Calculated properties

ordered CdSe<sub>0.4</sub>Te<sub>0.6</sub> (R3m); PBEsol+D3; volume 30.4 Å³/atom
ordered RuGe<sub>0.25</sub>Si<sub>0.75</sub> (R3); DFT (LDA); volume 13.0 Å³/atom
rock-salt CNb; DFT (PBEsol); volume 11.0 Å³/atom [observed: volume = 11.16 Å³/atom (diffraction)]
ZnCdIn4Se8 (C2); DFT (PBEsol); volume 27.3 Å³/atom
In<sub>3</sub>Sb<sub>3</sub>SeTe<sub>8</sub> (Cm), ε<sub>biax</sub> = -1.6% in the (001) plane; PBE+D3(BJ); volume 29.9 Å³/atom
ordered CaSe<sub>0.5</sub>Te<sub>0.5</sub> (R3m); SCAN; volume 39.3 Å³/atom
Ba<sub>2</sub>S<sub>4</sub>Zr (I4/mmm); DFT (PBEsol); volume 27.2 Å³/atom
FeMg<sub>3</sub>Te<sub>4</sub> (P-4m2); MACE-MPA-0 (machine-learned potential); volume 33.0 Å³/atom